With PBE+D3(BJ), we obtain for trigonal MoReS₄ (#164) (external pressure of 2 GPa) a volume of 16.4 Å³/atom.
Calculations on cubic perovskite lead hafnate with CHGNet 0.3.0 (machine-learned potential) yield a volume of 14.3 Å³/atom. As measured, PbHfO3 (Pbam) has a volume of 14.10 Å³/atom (100 K, diffraction).
Calculations on hexagonal Sn₂V (#181) with PET-OMat-S (machine-learned potential) yield a volume of 19.8 Å³/atom. Measurements on Sn2V (Fddd) find a volume of 20.24 Å³/atom (diffraction).
With PBE, we obtain for L11 PdPt a volume of 15.4 Å³/atom.